{"formula": "epsilon-hafnium dihydride", "case": "(001) biaxial strain, ε = +1.6%", "xc": "DFT-r2SCAN", "volume [Å³/atom]": 8.7, "measured": "unstrained HfH2 (I4/mmm): volume = 8.77 Å³/atom (diffraction)"}
{"formula": "211 MAX phase vanadium aluminum carbide", "xc": "SevenNet-0 (machine-learned potential)", "volume [Å³/atom]": 12.1}
{"formula": "ordered Ge0.75Si0.25", "sg": "P-4m2", "case": "uniaxially strained by +1.5% along [001]", "xc": "GFN1-xTB (tight binding)", "volume [Å³/atom]": 23.8}
{"formula": "hcp Y", "sg": "P63/mmc", "case": "at 2 GPa", "xc": "DFT-PBEsol", "volume [Å³/atom]": 29.9, "measured": "Y (P63/mmc) at ambient pressure: volume = 33.18 Å³/atom (diffraction)"}
{"formula": "zinc oxide", "sg": "F-43m", "case": "under an applied pressure of 3 GPa", "xc": "DFT-r2SCAN", "volume [Å³/atom]": 11.6, "measured": "ZnO (P63mc) at ambient pressure: volume = 11.80 Å³/atom (diffraction)"}
{"formula": "WC-type niobium nitride", "sg": "P-6m2", "xc": "DFT-r2SCAN", "volume [Å³/atom]": 10.9, "measured": "volume = 10.44 Å³/atom (diffraction)"}
{"formula": "TiAu2Al", "sg": "Fm-3m", "xc": "DFT (LDA)", "volume [Å³/atom]": 15.9}
{"formula": "fcc lanthanum", "sg": "Fm-3m", "xc": "DFT-r2SCAN", "volume [Å³/atom]": 36.9, "measured": "volume = 37.30 Å³/atom (diffraction)"}
{"formula": "ordered Hf0.25Ti0.75NiSn", "sg": "P-43m", "xc": "DFT-PBEsol", "volume [Å³/atom]": 17.2}
{"formula": "antiperovskite Sc3AlC", "sg": "Pm-3m", "xc": "DFT-r2SCAN", "volume [Å³/atom]": 18.3}
{"formula": "ordered CaSe0.5S0.5", "sg": "P4/mmm", "xc": "PET-OMAD-S (machine-learned potential)", "volume [Å³/atom]": 23.8}
{"formula": "LiYTe2", "sg": "R-3m", "xc": "DFT-PBEsol", "volume [Å³/atom]": 27.5}
{"formula": "TiAl2", "sg": "I4/mmm", "xc": "DFT-PBE", "volume [Å³/atom]": 16.3, "measured": "TiAl2 (Cmmm): volume = 16.09 Å³/atom (diffraction)"}
{"formula": "TiIrCoAl", "sg": "P4mm", "xc": "PET-OMat-S (machine-learned potential)", "volume [Å³/atom]": 13.6}
{"formula": "ordered Cd0.5Mg0.5S0.5Se0.5", "sg": "P3m1", "xc": "DFT (LDA)", "volume [Å³/atom]": 24.7}
{"formula": "hexagonal close-packed rhenium", "xc": "revTPSS", "volume [Å³/atom]": 14.5, "measured": "volume = 14.71 Å³/atom (diffraction)"}